YScO2H2 (P-4m2) | MACE-MPA-0 (machine-learned potential) | B0: 153 GPa
ordered CuFeTe1.5S0.5 (C2, monoclinic) | PET-OMat-S (machine-learned potential) (remark: not the ground state) | B0: 29 GPa
KBiSTe (R3m) | GGA-PBEsol | B0: 33 GPa
Ge2SnS2Se (P3m1, trigonal) | PET-OMat-S (machine-learned potential) | B0: 34 GPa
CdO (Pm-3n, cubic) | PET-OMAD-S (machine-learned potential) | B0: 84 GPa [measured: CdO (Fm-3m): bulk modulus = 150 GPa (powder, high-pressure X-ray diffraction)]
In5GaN4As2 (P1) | PET-OMat-S (machine-learned potential) | B0: 89 GPa
Sc6Ir3CuAg2 (Immm) | PET-OMat-S (machine-learned potential) | B0: 120 GPa
ordered Ba0.5Ca0.5ZnAl (P-3m1, trigonal) | HSEsol | B0: 45 GPa